First-principles data

Task: estimate the r2SCAN0 result for In3Ga2BP6 in #156 (on the lattice of In3Ga2BAs6).
Answer: calculated VBM–CBM gap 1.20 eV

Q: What does DFT (r2SCAN) give for MgHg2Be2Te5 in #160 (at 2 GPa)?
A: The lattice constant a is 4.300 angstrom, the lattice parameter c is 107.5 angstrom, the mass per unit volume is 6.263 g/cm^3, the mean NN distance is 2.575 angstrom, the shortest Mg nearest-neighbour distance is 2.700 angstrom and the maximum first-shell bond length around magnesium is 2.753 angstrom.

Task: estimate the DFT-PBEsol result for CoAg2Al2 in #160 (spins alternating (0001) planes).
Answer: magnetization M 0.00 μB per atom

Task: estimate the DFT-PBEsol result for Na2SnBr4 in #65.
Answer: lattice constant a 8.384 angstrom, cell length b 12.02 angstrom, lattice parameter c 4.237 angstrom, mass per unit volume 3.767 g/cm^3 and mean NN distance 2.968 angstrom

Q: What does DFT-PBEsol give for Y2InGaAl3N7 in #8 (remark: doubtful)?
A: The hole effective mass (harmonic mean over directions) is 2.062 m₀.

Q: What does DFT-PBEsol give for Sc2AlNbO7 in Cm?
A: The median optical excitation energy is 7.829 eV.

Task: estimate the DFT-PBEsol result for inverse perovskite Ca3SnO (+0.75% uniaxial strain along [111]) (remark: doubtful).
Answer: calculated VBM–CBM gap 0.00 eV

Task: estimate the B3LYP result for ordered Sn0.25Ge0.75Te in #47.
Answer: calculated VBM–CBM gap 0.42 eV

Task: estimate the DFT-PBEsol result for GeSi5 in #164 (+1% uniaxial strain along [0001]).
Answer: lowest zone-center optical phonon frequency (negative if imaginary) 54.56 1/cm

Task: estimate the DFT (r2SCAN) result for AgCu2Bi4 in R-3m (at 1.5 GPa).
Answer: lattice constant a 4.515 angstrom, lattice parameter c 28.69 angstrom, mass per unit volume 10.53 g/cm^3, mean NN distance 2.788 angstrom, shortest Bi nearest-neighbour distance 2.810 angstrom and maximum first-shell bond length around bismuth 3.466 angstrom

Q: What does DFT-PBEsol give for V2FeIr9 in P4/mmm (remark: not the ground state)?
A: The c13 is 233.2 GPa, the c33 is 554.8 GPa, the c44 is 264.9 GPa, the maximum atom-resolved spin moment is 2.742 μ_B, the Hill-averaged Poisson ratio is 0.235 and the polycrystalline P-wave velocity is 5.742 km/s.

Q: What does DFT-PBEsol give for SrY4Se5 in #166 (+2.25% shear strain between [0001] and [1-100])?
A: The calculated VBM–CBM gap is 0.00 eV.

Q: What does r2SCAN-L give for CaCrCoC2 in #119 (spins parallel) (remark: doubtful)?
A: The maximum atom-resolved spin moment is 1.034 μ_B.

Task: estimate the DFT (r2SCAN) result for ordered CuInS1.5Te0.5 in #5.
Answer: hole effective mass (harmonic mean over directions) 0.269 m₀

Task: estimate the rev-vdW-DF2 result for WV3S2Se6 in #156.
Answer: E_f -0.76 eV atom⁻¹

Task: estimate the DFT (LDA) result for CO2 in #136.
Answer: V/N 12.3 Å³ per atom
When CO2 (Pa-3) is measured, the volume is 14.82 Å³/atom (150 K, diffraction).